First-principles data

According to AM05, NiRuF₆ (P312) has a magnetization M of 0.50 Bohr magnetons per atom.
At the r2SCAN level, IrAsTe (Pca2₁) (-1.5% uniaxial strain parallel to [010]) shows a volume per atom of 19.8 Å^3/atom.
Experiment gives FePt (P4/mmm) a formation enthalpy of -45.9 kJ/mol (give or take 0.02). At the SCAN+rVV10 level, FePt (Pm-3m) (remark: not the ground state) shows a formation enthalpy of -0.28 eV per atom.
According to r2SCAN, Cd₂HfZrN₄ (P2/m) has a formation enthalpy of -0.93 eV per atom.
According to HSE06+D3, BS (P-3m1) has an elastic stiffness coefficient c33 of 25.19 GPa, an elastic stiffness coefficient c44 of 3.01 GPa and a Poisson's ratio (Voigt–Reuss–Hill average) of 0.208.
At the WC level, NbPdAg (I4mm) (remark: doubtful: the average over energy may be far from the value at the Fermi level itself, and can even change the other way) shows a density of electronic states g(E) within roughly 0.2 eV on either side of the Fermi level of 0.572 states/eV per atom.
At the r2SCAN level, U₂NiAgSn₂ (P-6m2) shows a density of electronic states g(E) within roughly 0.2 eV on either side of the Fermi level of 0.864 states/eV per atom, a spin polarization near the Fermi level of 41.39 % and a largest atomic spin magnetic moment of 2.803 Bohr magnetons.
According to rev-vdW-DF2, NbZrPt₂S₈ (C2/m) has a density of electronic states g(E) within roughly 0.4 eV on either side of the Fermi level of 0.253 states/eV per atom.